Computed values

We ran DFT-HSE06 on FeCo4 [R-3m] and found that its average DOS within approximately ±0.2 eV of the Fermi level is 0.409 states/eV per atom, its spin polarisation near the Fermi level is -48.64 % and its max. atomic spin moment m_s is 3.330 Bohr magnetons.

We ran mBEEF on MoP [P-6m2] (+0.75% shear strain between [11-20] and [1-100]) and found that its average DOS within approximately ±0.2 eV of the Fermi level is 0.378 states/eV per atom, its average band velocity magnitude at E_F is 6.296 10⁵ m/s, its direction-averaged Drude plasma frequency is 5.443 eV and its directionally averaged resistivity–mean free path product is 11.55 10⁻¹⁶ Ω m².

When Ga3AlN3As [P3m1] is calculated with mTASK, the average DOS within approximately ±0.2 eV of the Fermi level is 0.072 states/eV per atom.

When Si4GeSn3 [R3m] (+2% biaxial strain in the (0001) plane) is calculated with r2SCAN+SOC, the average DOS within approximately ±0.2 eV of the Fermi level is 0.114 states/eV per atom.

When BaMnGe [P4/nmm] ((100) biaxial strain, ε = -3%) is calculated with DFT (LDA), the average DOS within approximately ±0.2 eV of the Fermi level is 1.250 states/eV per atom, the spin polarisation near the Fermi level is -37.10 % and the max. atomic spin moment m_s is 3.033 Bohr magnetons. When unstrained BaMnGe (P4/nmm) is measured, the ordered moment is 3.7 μB (for Mn, by neutron diffraction).

When YAu2Si2 [I4/mmm] (sheared by +6.75% between the [110] and [001] axes) is calculated with DFT-r2SCAN, the average DOS within approximately ±0.2 eV of the Fermi level is 0.228 states/eV per atom, the elastic strain energy is 17.03 meV per atom and the shearing stress (τ) is 4.402 GPa.

We ran SG4 on Zn2Sn2Bi3As [C2] and found that its average DOS within approximately ±0.2 eV of the Fermi level is 0.070 states/eV per atom.

We ran WC on Zr3In [P63/mmc] and found that its average DOS within approximately ±0.2 eV of the Fermi level is 0.941 states/eV per atom.

We ran DFT-PBEsol on Ag2Co5 [I4/mmm] and found that its average DOS within approximately ±0.2 eV of the Fermi level is 1.115 states/eV per atom, its spin polarisation near the Fermi level is -72.07 %, its G_H is 62.26 GPa, its aggregate Young's modulus Y (VRH) is 167.5 GPa, its C11 is 284.9 GPa and its C12 is 89.67 GPa.

When HfNb2CN2 [Immm] (on the lattice of HfZr2CN2) is calculated with DFT-PBEsol, the average DOS within approximately ±0.2 eV of the Fermi level is 0.410 states/eV per atom, the direction-averaged Drude plasma frequency is 5.949 eV and the directionally averaged resistivity–mean free path product is 9.329 10⁻¹⁶ Ω m².

We ran DFT-r2SCAN on Mo2Zn [P-3m1] (in the unit cell of Mo2Al) and found that its average DOS within approximately ±0.2 eV of the Fermi level is 0.331 states/eV per atom, its average band velocity magnitude at E_F is 6.220 10⁵ m/s, its direction-averaged Drude plasma frequency is 5.114 eV, its in-plane Drude plasma frequency is 5.421 eV, its directionally averaged resistivity–mean free path product is 13.37 10⁻¹⁶ Ω m² and its in-plane ρλ product is 11.95 10⁻¹⁶ Ω m².

When L12-ordered Au3Cu (sheared by +2.4% between the [110] and [001] axes) is calculated with WC (remark: doubtful: the k-mesh, or the interpolation on it, may be too coarse), the average DOS within approximately ±0.2 eV of the Fermi level is 0.313 states/eV per atom and the average band velocity magnitude at E_F is 8.506 10⁵ m/s.

We ran r2SCAN+D4 on InGa2N2As [Imm2] (under biaxial strain of +1.5% in the (001) plane, other dimensions fixed) and found that its average DOS within approximately ±0.2 eV of the Fermi level is 0.105 states/eV per atom.

When Ti3Ir2Pt [P4/mmm] ((001) biaxial strain, ε = +1.2%) is calculated with DFT-HSE06, the average DOS within approximately ±0.2 eV of the Fermi level is 0.716 states/eV per atom and the ⟨σ_∥⟩ (tension positive) is 4.478 GPa.

We ran DFT-r2SCAN on Ba2IrO4 [I4/mmm] ((110) biaxial strain, ε = +0.5%) and found that its average DOS within approximately ±0.2 eV of the Fermi level is 0.507 states/eV per atom, its elastic strain energy is 0.519 meV per atom and its ⟨σ_∥⟩ (tension positive) is 1.050 GPa.

We ran WC+SOC on In2Se (indium(I) selenide) [P-3m1] and found that its average DOS within approximately ±0.2 eV of the Fermi level is 0.309 states/eV per atom and its average band velocity magnitude at E_F is 8.322 10⁵ m/s.

When NbTi2C2 [R-3m] is calculated with DFT-HSE06, the average DOS within approximately ±0.2 eV of the Fermi level is 0.631 states/eV per atom.

We ran AM05 on Sc2RuMg [P4/mmm] (at 1.5 GPa) and found that its average DOS within approximately ±0.2 eV of the Fermi level is 0.547 states/eV per atom and its average band velocity magnitude at E_F is 3.294 10⁵ m/s.

When Hg2B [P-3m1] is calculated with PBEsol+D3, the average DOS within approximately ±0.2 eV of the Fermi level is 0.361 states/eV per atom.

We ran r2SCAN+SOC on Ti2TaGe6 [C222] and found that its average DOS within approximately ±0.2 eV of the Fermi level is 0.316 states/eV per atom.

When Mg2Ge3 [Pnnm] is calculated with DFT-r2SCAN, the average DOS within approximately ±0.2 eV of the Fermi level is 0.302 states/eV per atom.

When SnGe [Cm] is calculated with DFT-HSE06, the average DOS within approximately ±0.2 eV of the Fermi level is 0.335 states/eV per atom and the average band velocity magnitude at E_F is 6.698 10⁵ m/s.

We ran DFT-HSE06 on Ti3Cu4Ge2 [P-62m] and found that its average DOS within approximately ±0.2 eV of the Fermi level is 0.348 states/eV per atom.

When Sc3Al [I4/mmm] is calculated with DFT-HSE06, the average DOS within approximately ±0.2 eV of the Fermi level is 0.450 states/eV per atom and the average band velocity magnitude at E_F is 3.242 10⁵ m/s.

We ran optB86b-vdW on VSn2S3Se3 [R3] ((0001) biaxial strain, ε = +2.4%) and found that its average DOS within approximately ±0.2 eV of the Fermi level is 0.303 states/eV per atom.

We ran HISS on MgAsTe [Pmn21] and found that its average DOS within approximately ±0.2 eV of the Fermi level is 0.306 states/eV per atom.

When MnGaAl2 [I4/mmm] is calculated with DFT-HSE06, the average DOS within approximately ±0.2 eV of the Fermi level is 0.385 states/eV per atom, the spin polarisation near the Fermi level is -21.44 % and the max. atomic spin moment m_s is 4.047 Bohr magnetons.

We ran DFT-HSE06 on TiHfMoC3 [Imm2] and found that its average DOS within approximately ±0.2 eV of the Fermi level is 0.260 states/eV per atom.

When Fe2Co2Al [R-3m] is calculated with DFT-PBEsol, the average DOS within approximately ±0.2 eV of the Fermi level is 0.561 states/eV per atom, the spin polarisation near the Fermi level is -21.13 %, the G_H is 101.7 GPa, the aggregate Young's modulus Y (VRH) is 260.6 GPa, the C11 is 386.3 GPa and the C12 is 128.3 GPa.

When GaAl3As4 [P-3m1] is calculated with MS-B86bl, the average DOS within approximately ±0.2 eV of the Fermi level is 0.287 states/eV per atom.

When Y2Au3Si [R-3m] is calculated with DFT-HSE06, the average DOS within approximately ±0.2 eV of the Fermi level is 0.446 states/eV per atom.

We ran DFT-HSE06 on Au3Zn [Cmmm] and found that its average DOS within approximately ±0.2 eV of the Fermi level is 0.255 states/eV per atom and its average band velocity magnitude at E_F is 10.86 10⁵ m/s.